{"formula": "Sr3CdO4", "sg": "#221", "xc": "r2SCAN", "shear modulus (Hill average) [GPa]": 60.36, "Young's modulus (Hill average) [GPa]": 151.1, "elastic constant C11 [GPa]": 195.8, "elastic constant C12 [GPa]": 54.22, "elastic constant C44 [GPa]": 54.24}
{"formula": "Ta5In3", "sg": "#65", "xc": "PET-OMAD-S (machine-learned potential)", "shear modulus (Hill average) [GPa]": 64.10, "Young's modulus (Hill average) [GPa]": 169.5, "Poisson's ratio (Hill average)": 0.323, "longitudinal speed of sound in a polycrystal [km/s]": 4.187, "transverse speed of sound in a polycrystal [km/s]": 2.143, "elastic Debye temperature [K]": 269.9}
{"formula": "TiMoCo6", "sg": "#123", "case": "P4/mmm chemical order, 33% hetero-pairs", "xc": "EAM (force field)", "energy relative to the Fm-3m order [meV/atom]": 16.29}
{"formula": "Cd4SSe2Te", "sg": "#115", "xc": "Stillinger-Weber (force field)", "lowest optical phonon at the zone centre (negative if imaginary) [cm⁻¹]": 61.85}
{"formula": "YPt3B2", "sg": "P6/mmm", "case": "on the lattice of YRu3B2", "xc": "r2SCAN+SOC", "density of states within about 0.2 eV of the Fermi level [states/eV per atom]": 0.586}
{"formula": "rock-salt GaAs", "sg": "Fm-3m", "xc": "PET-OMAD-S (machine-learned potential)", "volume [Å³/atom]": 18.7, "experimental value": "GaAs (F-43m): volume 22.59 Å³/atom (diffraction)"}
{"formula": "Cr6FePd5", "sg": "Immm", "xc": "PET-OMat-S (machine-learned potential)", "remark": "without LO-TO splitting", "highest zone-center phonon frequency [cm-1]": 242}
{"formula": "Ga2In2Se3Te3", "sg": "#10", "xc": "HSE06+D3(BJ)", "formation energy [eV/atom]": -0.41}
{"formula": "NiAu3", "sg": "#139", "xc": "PBEsol", "remark": "doubtful: the average over energy may be far from the value at the Fermi level itself, and can even change the other way", "density of states within about 0.2 eV of the Fermi level [states/eV per atom]": 0.569}
{"formula": "Pt2Si3", "sg": "#194", "case": "pressurized to 12 GPa", "xc": "PBEsol", "calculated band gap [eV]": 0.00}
{"formula": "InGaAlTe3", "sg": "#8", "case": "(001) biaxial strain, ε∥ = +2.4%, ε⊥ = 0", "xc": "PET-MAD-S 1.6+D3(BJ) (machine-learned potential)", "energy relative to the unstrained cell [meV/atom]": 6.763, "mean in-plane stress, positive in tension [GPa]": 1.299}
{"formula": "HfV2C2", "sg": "Immm", "xc": "PBEsol", "lowest optical phonon at the zone centre (negative if imaginary) [cm⁻¹]": 157.6}